Relaxed structures from a DFT study of InSb (F-43m) with Ge on 3.12% of the Sb sites (4.5×10²⁰ cm⁻³); periodic array of neutral dopants, at the undoped r2SCAN+rVV10 lattice

They can include metastable forms, forms that only their symmetry keeps from distorting, and reference structures, such as a clean host or a free molecule. Many lattices were held, and may come from another functional.

A doped cell (1 Ge, 32 In and 31 Sb atoms), relaxed in r2SCAN on the undoped crystal's lattice:
64
Lattice="13.0415 0 0 0 13.0415 0 0 0 13.0415" pbc="T T T"
In 6.532 0.007 0.014
In 13.039 0.002 0.02
In 3.245 3.255 0.014
In 9.782 3.26 0.02
In 6.523 6.519 0.003
In 13.034 6.51 0.014
In 3.259 9.783 0.003
In 9.787 9.797 0.015
Sb 4.89 4.888 1.634
Sb 1.627 8.152 1.635
Sb 8.155 8.152 1.634
Sb 4.89 11.415 1.635
Sb 8.18 1.608 1.66
Sb 1.599 1.652 1.662
Sb 11.434 4.862 1.661
Sb 11.389 11.443 1.664
In 3.241 0 3.262
In 6.535 3.257 3.26
In 3.251 6.512 3.268
In 9.784 6.506 3.261
In 0.001 9.8 3.262
In 6.532 9.793 3.268
In 9.896 0.118 3.385
In 12.928 3.148 3.384
Sb 4.889 1.63 4.891
Ge 11.4 1.645 4.908
Sb 1.606 4.867 4.874
Sb 8.17 4.871 4.909
Sb 4.886 8.157 4.892
Sb 11.411 8.153 4.891
Sb 1.595 11.446 4.915
Sb 8.177 11.438 4.874
In 12.921 0.121 6.416
In 9.877 3.165 6.423
In 6.534 0.001 6.52
In 3.246 3.261 6.523
In 6.526 6.516 6.513
In 13.039 6.506 6.52
In 3.243 9.797 6.513
In 9.781 9.797 6.523
Sb 1.606 1.611 8.128
Sb 8.171 1.65 8.131
Sb 4.892 4.888 8.15
Sb 11.391 4.871 8.131
Sb 1.626 8.152 8.149
Sb 8.154 8.15 8.15
Sb 4.888 11.415 8.149
Sb 11.431 11.436 8.129
In 3.25 0.007 9.775
In 9.782 0.001 9.768
In 0 3.26 9.767
In 6.527 3.253 9.777
In 3.258 6.52 9.779
In 9.789 6.515 9.779
In 6.522 9.784 9.778
In 13.036 9.792 9.775
Sb 4.887 1.63 11.418
Sb 11.411 1.631 11.413
Sb 1.625 4.889 11.412
Sb 8.155 4.887 11.414
Sb 4.891 8.151 11.412
Sb 11.412 8.156 11.419
Sb 1.626 11.416 11.416
Sb 8.153 11.415 11.412
